Compound & Space group & Case & Theory & Remark & Highest zone-center phonon [cm-1] & observed \\
\hline
WC-type zirconium monotelluride & - & - & LDA & without LO-TO splitting & 216 & - \\
SnV$_{4}$Te$_{8}$ & F-43m, No. 216 & - & r2SCAN & doubtful; without LO-TO splitting & 265 & - \\
NiTaSi & F-43m, No. 216 & - & HSE06 & without LO-TO splitting & 312 & - \\
MgCaPH & R-3m, No. 166 & +2% biaxial strain in the (11-20) plane & MACE-MPA-0 (machine-learned potential) & without LO-TO splitting & 1069 & - \\
chalcopyrite copper indium disulfide & - & +2% biaxial strain in the (001) plane & PET-MAD-S 1.6 (machine-learned potential) & without LO-TO splitting & 307 & unstrained CuInS2 (I-42d): highest zone-centre phonon = 328 cm⁻¹ (infrared spectroscopy) \\
oxygen (O) & P4$_{2}$/mnm, No. 136 & - & rVV10 & without LO-TO splitting & 1527 & - \\
PbPdHf & F-43m, No. 216 & - & PET-OMat-S (machine-learned potential) & without LO-TO splitting & 164 & - \\
Nb$_{2}$BC & Amm2, No. 38 & on the lattice of V2BC & PBEsol & without LO-TO splitting & 821 & - \\
NiCoHfSi$_{2}$ & I-4m2, No. 119 & - & GAM & without LO-TO splitting & 582 & - \\
MgCs$_{2}$SiS$_{4}$ & I-42m, No. 121 & - & PBEsol & without LO-TO splitting & 496 & - \\
MgPb$_{3}$GeTe$_{5}$ & R3m, No. 160 & on the lattice of Pb3MgSnTe5 & PET-OMat-S (machine-learned potential) & without LO-TO splitting & 198 & - \\
Sn$_{2}$TlRbCl$_{6}$ & R3, No. 146 & - & r2SCAN & doubtful: it relaxed to a cell whose proportions differ from the given one's by over 8%; without LO-TO splitting & 271 & - \\
Al$_{4}$NSb$_{3}$ & I-42m, No. 121 & +4.5% uniaxial strain along [110], other dimensions held & MACE-MPA-0 (machine-learned potential) & without LO-TO splitting & 471 & - \\
CuAlSnSe4 & I-4 & -2% biaxial strain in the (001) plane & r2SCAN & without LO-TO splitting & 360 & - \\
Zn$_{5}$CuNi$_{2}$ & I4/mmm, No. 139 & - & MACE-MPA-0 (machine-learned potential) & without LO-TO splitting & 232 & - \\
VCoGe & P63/mmc & -0.8% biaxial strain in the (0001) plane & HSE06 & without LO-TO splitting & 318 & - \\
In3AlSb2As2 & C2 & - & PBEsol & without LO-TO splitting & 330 & - \\
Ga$_{3}$N$_{2}$As & P3m1, No. 156 & - & r2SCAN & without LO-TO splitting & 650 & - \\
IrRuYSi$_{2}$ & I-4m2, No. 119 & - & PBEsol & without LO-TO splitting & 461 & - \\
VYOSe$_{2}$ & C2/m, No. 12 & - & r2SCAN & without LO-TO splitting & 499 & - \\
Hg$_{3}$Pt$_{2}$Sr & P6/mmm, No. 191 & +1.12% shear strain between [0001] and [11-20] & MACE-MPA-0 (machine-learned potential) & without LO-TO splitting & 147 & - \\
MgAgBa$_{2}$ & Amm2, No. 38 & - & r2SCAN & without LO-TO splitting & 177 & - \\
Cu$_{2}$GeS$_{4}$ & I-42m, No. 121 & - & PET-OMat-S (machine-learned potential) & without LO-TO splitting & 354 & - \\
ordered In$_{0.2}$Al$_{0.8}$Sb$_{0.2}$As$_{0.8}$ & R3m, No. 160 & -0.5% biaxial strain in the (11-20) plane & PBEsol & without LO-TO splitting & 375 & - \\